Simulation summary

Crystal, Symmetry, Case, Theory, Remark, Result, lab value
barium hexafluorostannate, Fm-3m, under biaxial strain of +0.8% in the (001) plane, DFT-PBEsol, without LO-TO splitting, highest optical phonon frequency at Γ 574 cm-1, -
RbMgTlF4, I4mm, -, rSCAN, -, hole effective mass (harmonic mean over directions) 1.167 m_0, -
WPt2Cu, P4/mmm, under biaxial strain of +0.75% in the (100) plane, hybrid DFT (HSE06), -, theoretical energy gap 0.0 eV, -
tungsten oxytetrachloride, I4, -, r²SCAN+rVV10, -, lowest optical phonon frequency at Γ (imaginary shown as negative) 85.32 cm-1, -
ordered CuIn0.5Ga0.5Te2, I-42m, "(001) in-plane biaxial strain of +1.5%, no out-of-plane cell relaxation", r²SCAN+D3(BJ)-ATM+SOC, -, "energy relative to the unstrained structure 4.535 meV atom⁻¹; average in-plane normal stress (+ tensile, − compressive) 1.644 GPa", -
ordered Ga0.75In0.25As0.5Sb0.5, Pmm2, -, HSEsol, -, theoretical smallest valence-to-conduction band gap at the same k-point 0.271 eV, -
Ba2IrBiO6, P-1, -, HSEsol, doubtful, theoretical energy gap 0.9 eV, -
ordered LaCo2Si1.5Ge0.5, Amm2, -, DFT-PBEsol, doubtful: it relaxed to a cell whose proportions differ from the given one's by over 8%, E_f -0.7 eV atom⁻¹, -
Ag2AcLaSe4, P2/m, -, DFT-PBEsol, -, v_t (polycrystal) 1.448 km s⁻¹; elastic Debye temperature θ_D 165.7 K, -
SnZr3, I4/mmm, -, MS-B86bl, -, mean atomic volume 22 Å^3/atom, SnZr3 (Pm-3n): volume = 22.31 Å³/atom (diffraction)
Sc3YAl2N6, P-3m1, -, DFT-PBEsol, -, E_f -1.7 eV atom⁻¹, -
PbMnF6, R-3m, -, PET-OMat-S (machine-learned potential), -, lowest optical phonon frequency at Γ (imaginary shown as negative) -36.39 cm-1, -